Computed values

## rhombohedral CsOsF6 in R-3
DFT-PBEsol results
maximum atom-resolved spin moment: 1.588 μB

## tetragonal CoFeSb in P4/nmm
DFT-r2SCAN results
remark: doubtful: two programs disagree under PBEsol
maximum atom-resolved spin moment: 2.934 μB

## orthorhombic CuGeO3 in Pmma, -0.5% [010] uniaxial strain
r²SCAN+D3(BJ) results
remark: not the ground state
maximum atom-resolved spin moment: 0.713 μB
strain energy: 0.296 meV/atom
axial stress under uniaxial loading (tensile positive): -1.611 GPa

## CaRh2O6 in P-31m
HSE12s results
maximum atom-resolved spin moment: 0.830 μB

## rhombohedral NaLi2MoF6 in R-3
DFT-r2SCAN results
maximum atom-resolved spin moment: 1.992 μB

## cubic Ba2NiTeO6 in Fm-3m
DFT-r2SCAN results
remark: not the ground state
maximum atom-resolved spin moment: 1.719 μB

## CaCrBr5Cl in P1
r²SCANh results
maximum atom-resolved spin moment: 2.857 μB

## monoclinic Mn3HgTe4 in Pm
r²SCAN+rVV10 results
remark: not the ground state
maximum atom-resolved spin moment: 4.608 μB

## triclinic NiWO4 in P-1
DFT-r2SCAN results
remark: not the ground state; doubtful: two programs disagree under PBEsol
maximum atom-resolved spin moment: 1.676 μB
lab value: NiWO4 (P2/c): ordered moment = 2.25 μB (for Ni, by neutron diffraction, on a single crystal)

## monoclinic BaMnSO in P21/m
AK13 results
maximum atom-resolved spin moment: 4.329 μB

## trigonal NiRe2O8 in P-3m1, ε_biax = +1% in the (0001) plane
rVV10 results
maximum atom-resolved spin moment: 1.628 μB
strain energy: 0.873 meV/atom
mean biaxial stress (tension positive): 0.901 GPa

## monoclinic Cd2MnICl5 in Cm
DFT-HSE06 results
maximum atom-resolved spin moment: 4.570 μB

## VSn3O8 in Immm
HSEsol results
maximum atom-resolved spin moment: 0.879 μB

## monoclinic Mn2VO4 in C2/m, keeping the Zn2VO4 lattice
DFT-r2SCAN results
maximum atom-resolved spin moment: 4.030 μB

## orthorhombic MnSiO3 in Pmma, keeping the CuSiO3 lattice
B1WC results
maximum atom-resolved spin moment: 4.511 μB

## cubic Cs2KRuH6 in Fm-3m
DFT-HSE06 results
remark: doubtful: the result may have an error that comes from the set-up or the analysis
maximum atom-resolved spin moment: 0.686 μB

## monoclinic CuScBiCrO6 in Cm
DFT-HSE06 results
maximum atom-resolved spin moment: 1.858 μB

## LaCoO3 in Imma, on the lattice of LaAlO3
HISS results
maximum atom-resolved spin moment: 0.031 μB

## monoclinic Fe2Bi2O7 in C2/m
vdW-DF-cx results
maximum atom-resolved spin moment: 2.452 μB

## cubic VZn3 in Fm-3m
DFT (LDA) results
remark: doubtful: differences from other cells or methods may come from unequal k-meshes, smearings or other settings
maximum atom-resolved spin moment: 1.756 μB

## CaReF6 in R-3, -1% biaxial strain in the (11-20) plane
HSEsol results
maximum atom-resolved spin moment: 1.777 μB

## trigonal MgMn3Se3Te in P3m1
v2-sregTM results
remark: not the ground state
maximum atom-resolved spin moment: 4.410 μB

## cubic VInF3 in Pm-3m
PBEsol+U results
maximum atom-resolved spin moment: 2.461 μB

## tetragonal CuFeI4 in I-4
DFT-HSE06 results
remark: not the ground state
maximum atom-resolved spin moment: 3.831 μB